Crystal	Space group	Case	Theory	Remark	Result	observed
GeNbTa	Fmmm	uniaxial [001] strain of -2%	WC	-	density of states within about 0.2 eV of the Fermi level 0.607 states/eV per atom	-
Br$_{2}$Li$_{5}$N	Immm	-	HISS	-	computed band gap 3.83 eV	-
ordered In$_{0.8}$Ga$_{0.2}$N	R-3m	-	DFT (PBEsol)	doubtful: the gap is so narrow that the bands may be inverted	mean electron effective mass 0.08 electron masses	-
C$_{7}$Si$_{5}$Ti$_{2}$	R3m	-	hybrid DFT (HSE06)	-	volume 11.0 Å³ per atom	-
AgCs$_{3}$MoO$_{8}$W	P3m1	with the lattice vectors of Cs$_{3}$NaMoWO$_{8}$	DFT (r2SCAN)	-	lowest optical phonon at the zone centre (negative if imaginary) 32.13 cm⁻¹	-
Ba2Cu3AgO4	C2/m	at 3 GPa	DFT (r2SCAN)	-	volume 16.3 Å³ per atom	-
RbCs4F5	C2/m	-	DFT (PBEsol)	-	formation energy -2.66 eV per atom	-
MgS$_{2}$Te$_{2}$Zn$_{3}$	C2	uniaxial [100] strain of +0.8%	DFT (r2SCAN)	-	volume 24.7 Å³ per atom	-
Cd$_{2}$HgSeTe$_{2}$	P3m1	-	EV93	-	mean electron effective mass 0.06 electron masses	-
Cd$_{4}$HgS$_{4}$Te	Imm2	-	DFT (PBEsol)	without LO-TO splitting	highest zone-center phonon frequency 271 cm⁻¹	-
F$_{6}$KLiPt	P312	-	DFT (r2SCAN)	-	formation energy -2.35 eV per atom	-
AlMnOs	P4/nmm	uniaxial [100] strain of +2%	HLE17	-	density of states within about 0.2 eV of the Fermi level 0.988 states/eV per atom	-
PtS$_{3}$TeZr	P3m1	-	rVV10	-	elastic constant C44 12.26 GPa; Poisson's ratio (Hill average) 0.257	-
LiMgPdSn-type AlCoFeTi	-	-	DFT (PBEsol)	-	formation energy -0.62 eV per atom	-
O$_{4}$PbSi	Cmmm	-	hybrid DFT (HSE06)	-	computed band gap 1.68 eV	-
BaMgS2	Cmcm	-	DFT-LDA	-	formation energy -1.97 eV per atom	-
L12 InNi$_{3}$	-	uniaxial [001] strain of +1.2%	hybrid DFT (HSE06)	-	computed band gap 0.00 eV	unstrained InNi3 (P63/mmc): band gap = 0 eV (a metal, no gap)
Co$_{4}$Ge$_{3}$Nb$_{2}$SiTa$_{2}$	I-42m	-	HLE17	doubtful	mean electron effective mass 1.32 electron masses	-
MgHgS2	R-3m	-	DFT (r2SCAN)	-	mean electron effective mass 0.29 electron masses	-
AuIn$_{3}$Ni$_{2}$	Cmmm	-	optB88-vdW	-	formation energy -0.17 eV per atom	-
CdI2-type silicon(IV) sulfide	P-3m1	uniaxial [11-20] strain of +1.5%	B3LYP	-	computed smallest direct gap 3.386 eV	-
AlIn$_{2}$N$_{5}$Y$_{2}$	R-3m	-	DFT (PBEsol)	-	lowest optical phonon at the zone centre (negative if imaginary) 76.57 cm⁻¹	-
CsRbNa2Ti2O6	Amm2	+3.6% uniaxial strain along [100]	HSE06+BSE	-	binding energy of the lowest direct exciton 1.517 eV; energy of the lowest bright exciton 3.822 eV; refractive index at 589 nm with excitons 1.971	-
Hg$_{3}$SeTe$_{5}$Zn$_{3}$	Pmm2	-	DFT (r2SCAN)	-	density 6.798 g/cm³; mean distance to the nearest neighbour 2.681 Å; lattice constant a 4.417 Å; lattice constant b 4.432 Å; lattice constant c 18.90 Å; mean distance from the Zn site to its 4 nearest neighbours 2.638 Å	-
TiPt2S2Se4	P3m1	at 4 GPa	BEEF-vdW	-	volume 20.1 Å³ per atom	-
VSe2	P63mc	on the lattice of VS2	PBEsol+DMFT	-	largest lasting moment of a d shell in the paramagnet 0.465 μB; largest instantaneous moment of a d shell 1.893 μB; mass enhancement of the quasiparticles 1.487	-
CoIn$_{2}$Ni$_{2}$	P3m1	-	DFT (PBEsol)	-	volume 15.2 Å³ per atom	-
La$_{2}$LiNbO$_{6}$	R3	-	HSE12s	-	computed smallest direct gap 5.515 eV	-
Cl$_{6}$InPbSc	P312	-	DFT (PBEsol)	-	mean electron effective mass 3.20 electron masses	-
AgCl$_{6}$CsSn	P312	-	DFT (PBEsol)	-	lowest optical phonon at the zone centre (negative if imaginary) 21.18 cm⁻¹; mean electronic relative permittivity 2.861; long-wavelength refractive index (mean over directions) 1.692	-
Cl$_{2}$HIRb$_{4}$	Cmmm	-	vdW-DF3-opt1	doubtful: it includes the strain energy of another functional's geometry	formation energy -1.57 eV per atom	-
N$_{2}$SbSc$_{4}$Te	P-6m2	-	DFT (PBEsol)	-	lowest optical phonon at the zone centre (negative if imaginary) 68.23 cm⁻¹; resistivity from phonons at 300 K (in the basal plane) 33.41 μΩ cm; electron-phonon coupling constant λ 0.725; electrons' mean free path at 300 K 3.514 nm	-